Calculated properties

PdTl<sub>2</sub>F<sub>6</sub> (space group Fm-3m, no. 225), -2.25% uniaxial deformation along [110]
functional: r2SCAN meta-GGA
density: 6.739 g/cm³
mean distance to the nearest neighbour: 2.151 Å
shortest distance from F to its first shell of neighbours: 1.918 Å
longest distance from F to its first shell of neighbours: 1.919 Å
mean transverse strain: 0.824 %

BaNiCuSi (space group P6<sub>3</sub>mc, no. 186)
functional: r2SCAN meta-GGA
density of states within about 0.2 eV of the Fermi level: 0.502 states/eV per atom

KBiSeTe (space group R3m, no. 160)
functional: DFT (PBEsol)
remark: doubtful
hole mass (harmonic mean over directions): 1.565 m_e

Ba<sub>2</sub>Mg<sub>2</sub>As<sub>2</sub>O (space group I4/mmm, no. 139)
functional: DFT (PBEsol)
density: 5.003 g/cm³
mean distance to the nearest neighbour: 2.551 Å
lattice constant a: 4.407 Å
lattice constant c: 16.72 Å
mean distance from the Mg site to its 2 nearest neighbours: 2.203 Å

SnPtO<sub>4</sub> (space group P2/m, no. 10)
functional: r2SCAN meta-GGA
remark: doubtful
calculated band gap: 0.23 eV

CuGaCl4 (space group I-4), +1% biaxial strain in the (001) plane
functional: r2SCAN meta-GGA
strain normal to the (001) plane: -0.854 %

NaLi<sub>2</sub>P (space group R3m, no. 160)
functional: r2SCAN meta-GGA
electron effective mass: 0.23 electron masses

Zr<sub>2</sub>ZnC (space group P6<sub>3</sub>/mmc, no. 194)
functional: DFT (PBEsol)
remark: without LO-TO splitting
highest zone-center phonon: 573 cm⁻¹

strontium peroxide (space group Cmcm, no. 63), -2% uniaxial deformation along [100]
functional: r2SCAN meta-GGA
volume: 17.3 Å³ per atom
measured: unstrained SrO2 (I4/mmm): volume 13.76 Å³/atom (diffraction)

β-tungsten monoboride, -2.4% uniaxial deformation along [010]
functional: DFT (PBEsol)
density of states within about 0.2 eV of the Fermi level: 0.383 states/eV per atom
mean Fermi velocity: 6.839 10⁵ m/s
energy relative to the unstrained cell: 7.878 meV/atom
uniaxial stress, positive in tension: -10.72 GPa

CdZrPbO5 (space group P-1)
functional: DFT (PBEsol)
remark: doubtful
static dielectric constant: 36.9

TiSi<sub>2</sub>C<sub>3</sub> (space group I-4m2, no. 119), +1.5% uniaxial deformation along [001]
functional: PBEsol on HSE06 bands + SOC
electron mobility at 300 K (mean over directions): 77.47 cm²/(V s)
electron mobility at 300 K (along the stress): 9.047 cm²/(V s)
electron mobility at 300 K (across the stress, on average): 111.7 cm²/(V s)

silicon carbide (space group Imm2, no. 44), ε<sub>biax</sub> = -0.8% in the (100) plane
functional: GFN1-xTB (tight binding)
volume: 11.5 Å³ per atom
measured: unstrained SiC (R3m): volume 10.34 Å³/atom (diffraction)

La2IrGaSb (space group P4/mmm), on the lattice of La2CoGaSb
functional: vdW-DF-cx
calculated band gap: 0.00 eV

Pb3GeS3Se (space group Pmmm), on the lattice of SnPb3S3Se
functional: PET-OMAD-S (machine-learned potential)
lowest optical phonon at the zone centre (negative if imaginary): -141.5 cm⁻¹

Bi<sub>4</sub>O<sub>2</sub>S<sub>2</sub>TeSe (space group Cm, no. 8)
functional: DFT (PBEsol)
hole mass (harmonic mean over directions): 0.533 m_e

purple gold (AuAl<sub>2</sub>), +2.4% equibiaxial strain in (001), other strain components zero
functional: HSE06 hybrid DFT
remark: without LO-TO splitting
highest zone-center phonon: 246 cm⁻¹

K<sub>2</sub>Li<sub>4</sub>PSb (space group Pmm2, no. 25)
functional: HISS+SOC
calculated band gap: 1.56 eV

LaAuO3 (space group R-3c)
functional: r2SCAN meta-GGA
density: 9.175 g/cm³
mean distance to the nearest neighbour: 2.194 Å
lattice constant a: 5.984 Å
lattice constant c: 13.44 Å
mean distance from the Au site to its 6 nearest neighbours: 2.148 Å

SrNiGa<sub>3</sub> (space group I4mm, no. 107)
functional: r2SCAN meta-GGA
lattice constant a: 4.297 Å
lattice constant c: 10.36 Å
density: 6.175 g/cm³
mean distance to the nearest neighbour: 2.569 Å

Rh2O3(II)-type gallium(III) oxide, ε<sub>biax</sub> = +1% in the (010) plane
functional: HSE06 hybrid DFT
remark: without LO-TO splitting
highest zone-center phonon: 723 cm⁻¹
measured: unstrained Ga2O3 (monoclinic beta, C2/m): highest zone-centre phonon 766.7 cm⁻¹ (single crystal, 300 K, Raman scattering)

BeZn<sub>3</sub>STe<sub>3</sub> (space group R3m, no. 160)
functional: HSE06 hybrid DFT
calculated smallest direct gap: 2.272 eV

Heusler NbNi<sub>2</sub>Ga (space group Fm-3m, no. 225)
functional: N12
volume: 12.9 Å³ per atom

B<sub>5</sub>P<sub>3</sub>Sb<sub>2</sub> (space group R3m, no. 160)
functional: PET-MAD-S 1.6 (machine-learned potential)
formation energy: -0.03 eV per atom